Simulation summary

SiSn (space group Fmmm), -1.2% biaxial strain in the (010) plane by DFT (PBEsol) (remark: without LO-TO splitting) => highest phonon wavenumber at q = 0 (without LO–TO splitting) 433 1/cm
TaZrSi$_{2}$ (space group R-3m), +2% biaxial strain in the (0001) plane by DFT (PBEsol) (remark: without LO-TO splitting) => highest phonon wavenumber at q = 0 (without LO–TO splitting) 371 1/cm
Ga$_{2}$AlSbAs$_{2}$ (space group I-4m2) by DFT (PBEsol) (remark: without LO-TO splitting) => highest phonon wavenumber at q = 0 (without LO–TO splitting) 354 1/cm
delafossite silver cobalt oxide (space group R-3m) by SevenNet-0 (machine-learned potential) (remark: without LO-TO splitting) => highest phonon wavenumber at q = 0 (without LO–TO splitting) 471 1/cm
Mg$_{2}$ZnCl$_{6}$ (space group C2/m), +2% biaxial strain in the (001) plane by PBE+D3(BJ) (remark: without LO-TO splitting) => highest phonon wavenumber at q = 0 (without LO–TO splitting) 309 1/cm
trigonal tellurium (space group P3$_{1}$21) by PBE+D3(BJ) (remark: without LO-TO splitting) => highest phonon wavenumber at q = 0 (without LO–TO splitting) 127 1/cm [measured: highest zone-centre phonon 142 cm⁻¹ (crystalline tellurium, Raman scattering)]
aluminium phosphide (space group F-43m), on the lattice of AlAs by PET-OMat-S (machine-learned potential) (remark: without LO-TO splitting) => highest phonon wavenumber at q = 0 (without LO–TO splitting) 370 1/cm [measured: unstrained AlP (F-43m): zone-centre TO phonon 54.3 meV]
alpha-MoB2 (space group P6/mmm), -3% biaxial strain in the (0001) plane, other dimensions held by DFT (PBEsol) (remark: without LO-TO splitting) => highest phonon wavenumber at q = 0 (without LO–TO splitting) 991 1/cm
ZB indium(III) arsenide, +1.5% uniaxial strain along [111] by DFT (LDA) (remark: without LO-TO splitting) => highest phonon wavenumber at q = 0 (without LO–TO splitting) 213 1/cm [measured: unstrained InAs (F-43m): highest zone-centre phonon 214.8 cm⁻¹]
Mn$_{2}$Pt$_{3}$Ni$_{3}$ (space group P4mm) by MACE-MPA-0 (machine-learned potential) (remark: without LO-TO splitting) => highest phonon wavenumber at q = 0 (without LO–TO splitting) 243 1/cm
TiMoAgCu$_{2}$ (space group I4mm) by MACE-MPA-0 (machine-learned potential) (remark: without LO-TO splitting) => highest phonon wavenumber at q = 0 (without LO–TO splitting) 207 1/cm
CdZnSeTe (space group R3m), +1.5% uniaxial strain along [1-100] by PET-MAD-S 1.6 (machine-learned potential) (remark: without LO-TO splitting) => highest phonon wavenumber at q = 0 (without LO–TO splitting) 202 1/cm
MgZn (space group Pm-3m), at 7.5 GPa by DFT (PBEsol) (remark: without LO-TO splitting) => highest phonon wavenumber at q = 0 (without LO–TO splitting) 253 1/cm
B2NP (space group P3m1), +0.5% uniaxial strain along [1-100] by MACE-MPA-0 (machine-learned potential) (remark: without LO-TO splitting) => highest phonon wavenumber at q = 0 (without LO–TO splitting) 730 1/cm
Sc$_{3}$AlN$_{4}$ (space group P4/mmm), +2.4% uniaxial strain along [110] by DFT (PBE) (remark: without LO-TO splitting) => highest phonon wavenumber at q = 0 (without LO–TO splitting) 739 1/cm
AuPb$_{4}$ (space group Ccce) by EAM (force field) (remark: without LO-TO splitting) => highest phonon wavenumber at q = 0 (without LO–TO splitting) 97 1/cm